First-principles data

ordered Sc0.5Al0.5N (P4/nmm), +2.4% biaxial strain parallel to (001), zero out-of-plane strain
functional: RPBE
E_strain: 14.49 meV/atom
mean in-plane stress σ∥ (positive = tensile): 8.980 GPa

Ni2B (I4/mcm)
functional: PET-OMAD-S (machine-learned potential)
K0: 265 GPa
observed: bulk modulus = 236.8 GPa (powder, high-pressure X-ray diffraction)

H2Pb (P42/mnm)
functional: LDA
DOS within ~0.2 eV of EF: 0.132 states/eV per atom

Cr3Si-type SiTa3
functional: PBEsol
DOS within ~0.2 eV of EF: 1.045 states/eV per atom

wurtzite SiGe (P63mc), -1.6% biaxial strain in the (0001) plane
functional: GFN1-xTB (tight binding)
V/N: 22.6 A^3/atom

AlCu3 (Pmmm)
functional: PBEsol
mass density: 7.500 g/cm3
avg. NN distance rNN: 2.531 Å
a-axis lattice constant: 2.709 Å
length of lattice vector b: 3.406 Å
lattice parameter c: 5.222 Å
mean Al-site bond distance (CN = 12): 2.588 Å

ordered Ta0.5Nb0.5Ag (P4/mmm)
functional: PBEsol
remark: without LO-TO splitting
ω_max(Γ): 200 cm^-1

layered CoLiO2 (R-3m), ε_biax = -0.75% in the (0001) plane
functional: PBEsol
a-axis lattice constant: 2.794 Å
lattice parameter c: 13.87 Å
mass density: 5.200 g/cm3
avg. NN distance rNN: 1.945 Å
shortest center-to-vertex distance in the Co coordination polyhedron: 1.902 Å
maximum distance from Co to its first-shell neighbors: 1.902 Å
observed: unstrained CoLiO2 (R-3m): a = 2.815, c = 14.05 Å; unstrained CoLiO2 (α-NaFeO2 type, R-3m): density = 5.06 g/cm³ (theoretical density of the crystal)